Q: What does B3LYP give for pyrite-type OsS₂ (space group Pa3̄) (geometry: r2SCAN)?
A: The calculated minimum direct band gap is 1.61 eV.

Task: estimate the r2SCAN0 result for tetragonal La₂O₂Te (space group I4/mmm) (geometry: r2SCAN).
Answer: calculated minimum direct band gap 4.01 eV

Q: What does r2SCAN+rVV10, at 300 K with vibrations give for orthorhombic Rb₂CuCl₄ (space group Cmce)?
A: The average volume per atom is 28.4 A^3/atom.
In the lab, it shows a volume of 28.70 Å³/atom (diffraction).

Q: What does DFT-HSE06 give for Ta2AlC MAX phase (space group P63/mmc)?
A: The B0 is 206 GPa.
Experimentally, it has a bulk modulus of 251 GPa (MAX phase).